DFT results

crystal & symmetry & system & experimental value & functional & remark & result \\
\hline
pyrite-type ZnSe₂ & - & Se_Zn⁰, 24-atom cell & - & GGA-PBE & - & theoretical largest Eg near the Fermi energy 0.235 eV; theoretical ε(lowest unoccupied) − ε(highest occupied) 0.000 eV \\
Sn₂PbBaO₆ & Pmm2, No. 25 & - & - & GGA-PBEsol & - & average electron effective mass 0.21 mₑ \\
Cu2AlBSe4 & I-4 & - & - & MS2 & doubtful: it includes the strain energy of another functional's geometry & enthalpy of mixing ΔH_mix from the I4̄2d end members CuBSe₂ and CuAlSe₂ 10.23 meV atom⁻¹ \\
Bi₃SbTe₆ & P1, No. 1 & V_Bi⁰ (site 3 of 3), 30-atom cell, from the pure elements & - & LDA & doubtful: it includes the strain energy of another functional's geometry & E_f 2.4 eV \\
Te & P3₁21, No. 152 & Sb_Te, 1 in 27 & - & MACE-MPA-0 (machine-learned potential) & doubtful: this method may have relaxed the cell to another structure than the given one & substitution energy -0.2 eV \\
NbTaS₂Se₂ & P6̄m2, No. 187 & V_Se⁰, 24-atom cell, from the pure elements & - & GGA-PBEsol & doubtful: it includes the strain energy of another functional's geometry & E_f 2.2 eV \\
vysotskite (PdS) & - & Se_S, 1 in 16 & - & GGA-PBE & doubtful: it includes the strain energy of another functional's geometry & substitution energy 0.3 eV \\
NbScSi₂ & Pmn2₁, No. 31 & (100) face, 7.4 Å film & - & rVV10 & doubtful: it includes the strain energy of another functional's geometry & surface energy 1.9 J/m2 \\
MoWSe₂Te₂ & Pm, No. 6 & two-dimensional crystal, 3 layers & - & GGA-PBEsol & - & theoretical band-gap energy 1.0 eV \\
sulvanite-type Cu3TaS4 & P-43m & Sb substituting for S, 1 in 16 & - & GGA-PBEsol & - & lattice parameter a 5.441 angstrom; avg. dopant–NN distance (4 neighbors) 2.619 angstrom; relative change in mean atomic volume 1.462 % \\
WSSe & Cm, No. 8 & S_Se⁰ (site 1 of 4), 24-atom cell, from the pure elements & - & vdW-DF2 & doubtful: it includes the strain energy of another functional's geometry & E_f -1.2 eV \\
Nb₃CN₂ & P6̄m2, No. 187 & N_C⁰, 24-atom cell & - & GGA-PBEsol & - & DOS near EF (about ±0.4 eV) 0.359 states/eV per atom \\
SnCs₂BrCl₅ & I4mm, No. 107 & (100) face, 14.8 Å film & - & r²SCAN & - & electron affinity 4.5 eV \\
H₂ZnO₂ & P3̄m1, No. 164 & - & H2ZnO2 (P212121): volume = 10.65 Å³/atom (5 K, diffraction) & r²SCAN+D3(BJ)-ATM & - & volume per atom 8 A^3/atom \\
ordered Sc₀.₅Ga₀.₅N & P3m1, No. 156 & (112̄0) face, 8.5 Å film & - & HSE & - & theoretical band-gap energy 2.8 eV \\
AlSc₂N₃ & - & thin film exposing the (101̄0) face, about 8 Å thick ({211} on the underlying cubic axes) & - & HSE & - & theoretical band-gap energy 1.6 eV \\